Computed values

Formula & Space group & Case & Theory & Remark & Result & experimental value \\
\hline
Pb3S2Se & P-3m1 & neutral Se vacancy, 36-atom cell, from the pure elements & SevenNet-0 (machine-learned potential) & - & defect formation energy 1.34 eV & - \\
rhombohedral ordered In$_{0.5}$Al$_{0.5}$Bi & R$\bar{3}$m & - & DFT-PBE & - & atomic volume 29.3 Å³/atom & - \\
CuIrNi$_{2}$ & Pmmm & (110)-oriented surface, 4.2 Å slab & DFT (LDA) & doubtful: it includes the strain energy of another functional's geometry & surface formation energy 2.79 J/m² & - \\
BiGe$_{2}$S$_{5}$Sb & P3m1 & - & optB88-vdW & - & theoretical bandgap 0.62 eV & - \\
MoS$_{4}$W & Pmmn & two-dimensional crystal, 1 ML & HSE06@PBE & - & theoretical bandgap 2.37 eV & MoS4W (alloy, P63/mmc): band gap 2.2 eV (1 layer, 300 K, scanning tunnelling spectroscopy) \\
Si$_{4}$TaTi & Amm2 & neutral Ta-on-Ti antisite (Ta$_{\mathrm{Ti}}$), pure-element reservoirs, 30-atom supercell & MACE-MPA-0 (machine-learned potential) & - & defect formation energy 0.63 eV & - \\
In$_{2}$N$_{3}$Sc & Cmc2$_{1}$ & neutral In vacancy defect (Vac$_{\mathrm{In}}$) (site 1 of 2), supercell size: 24 atoms & DFT-PBE & - & total magnetic moment per cell 3 Bohr magnetons; maximum atom-resolved spin moment 0.618 Bohr magnetons & - \\
A-type yttrium oxide & P$\bar{3}$m1 & Y-site Al (Al$_{\mathrm{Y}}$), substituted fraction x = 1/18 & DFT-PBE & - & substitution energy 1.81 eV & - \\